Calculated properties

crystal & space group & system & experimental value & functional & volume per atom [Å³/atom] \\
\hline
PbBi$_{2}$TiO$_{6}$ & R32 & at 6 GPa & - & GGA-PBE & 15.7 \\
Au9InSn2 & P2 & +1.2% biaxial strain in the (001) plane & - & r²SCAN & 19.0 \\
Zr6CN3 & R3 & -4.5% biaxial strain in the (0001) plane & - & PET-MAD-S 1.6 (machine-learned potential) & 13.8 \\
CaB6 & Pm-3m & -2.25% uniaxial strain along [001] & unstrained CaB6 (Pm-3m): volume 10.17 Å³/atom (diffraction) & GGA-PBE & 10.0 \\